First-principles data

half-Heusler RuZrTe | r²SCAN | magnetic moment 0.0 μB/atom
Na8As2S (space group No. 12) | r2SCAN+rVV10 | density 2.36 g/cm³ | energy above competing phases 34 meV/atom | cohesive energy 2.37 eV/atom
Os3AsP5(310) slab (space group No. 31) | r2SCAN+rVV10 | surface energy 2.0 J/m2
Mg24Zn7TiS32 (magnesium zinc titanium sulfide) (space group No. 221) | GGA-PBEsol | bulk modulus 81 GPa
Cu18O19 (space group No. 1) | r2SCAN+U+rVV10 | density 6.31 g/cm³ | energy above competing phases 52 meV/atom
HgBeTe2 (mercury beryllium telluride) (space group No. 122), (001) surface plane | r2SCAN+rVV10 | surface energy 0.4 J/m2
TlBiS2 (space group R-3m) | r2SCAN+rVV10 | volume 27 Å³/atom [measured: volume = 26.59 Å³/atom (295 K, diffraction)]
Bi2In13Se21 (bismuth indium selenide) (space group No. 148) | r²SCAN | formation energy -0.6 eV/atom
GaTeI (space group No. 61) | r²SCAN | volume 37 Å³/atom
Ni3In2Sb (nickel indium antimonide) (space group No. 156) | DFT-LDA | density 8.95 g/cm³ | energy above competing phases 49 meV/atom | states at Fermi level 0.44 per eV per atom
CuCa3Sr3Li8P3N12 (space group No. 4) | HSE | formation energy -0.8 eV/atom
Mg4W3O14 (magnesium tungsten oxide) (space group No. 15) | r2SCAN+U | largest atomic moment 0.81 μB | magnetisation 0.00 T | lead of parallel spins over the best other order -1 meV per magnetic atom
alpha′-tetraphosphorus triselenide | r2SCAN+rVV10 | shear modulus 5 GPa | Young's modulus 14 GPa
GaCrB2O6 (space group No. 148) | r²SCAN | density 4.61 g/cm³ | energy above competing phases 1 meV/atom | cohesive energy 6.01 eV/atom
Sr4Bi6Se13 (space group P21/m) | the study of doping limits (r2SCAN+rVV10, against HSE06's band edges) | n-type doping limit below the conduction-band bottom -0.27 eV | p-type doping limit above the valence-band top 0.39 eV | higher doping limit 0.39 eV
hafnium germanate(011) slab (space group No. 14) | r²SCAN (remark: perhaps lowered by a distortion) | surface energy 0.8 J/m2